At the PET-OMAD-S (machine-learned potential) level, Hf₂TiNbN₄ (Pmn2₁) ((001) plane strained biaxially by +1%) shows an energy relative to the unstrained structure of 3.431 meV per atom and a mean in-plane stress σ∥ (positive = tensile) of 5.084 GPa.

According to PBE, L10 AgAu (P4/mmm) (+1% uniaxial deformation along [100]) has a theoretical energy gap of 0.00 eV.

At the PET-MAD-S 1.6 (machine-learned potential) level, Zn₃PAs (Cmme) shows a Voigt–Reuss–Hill shear modulus of 34.58 GPa and a Young's modulus (Voigt–Reuss–Hill average) of 89.60 GPa.

According to PBE, W₃MoN₄ (Pmm2) ((100) plane strained biaxially by +1.6%) has a maximum first-shell bond length around tungsten of 2.251 Å and a perpendicular strain ε⊥ along the (100) normal of -0.978 %.

According to PBEsol, CeRu₂Si₂ (I4/mmm) has a cell parameter a of 4.155 Å, a unit cell dimension c of 9.595 Å, a ρ_calc of 7.989 g/cc, a mean nearest-neighbor separation of 2.530 Å, a shortest bond length from Si to its first coordination sphere of 2.369 Å and a maximum first-shell bond length around silicon of 2.519 Å. Experiment gives it a = 4.192, c = 9.78 Å (ThCr2Si2 type).

According to GFN1-xTB (tight binding), cubic GaAs ((110) plane strained biaxially by -1%) has an energy relative to the unstrained structure of 1.567 meV per atom and a mean in-plane stress σ∥ (positive = tensile) of -1.061 GPa.

At the PBEsol level, Heusler MnCo₂Si shows a ρ_calc of 7.694 g/cc, a mean nearest-neighbor separation of 2.415 Å, a cell parameter a of 5.577 Å and an average distance from the Si site to its 8 nearest neighbors of 2.415 Å. Measurements on MnCo2Si (Fm-3m) find a = 5.654 Å (L2_1 Heusler).

At the PBEsol level, Sn₃SSeTe (P3m1) shows a bulk elastic modulus of 54 GPa.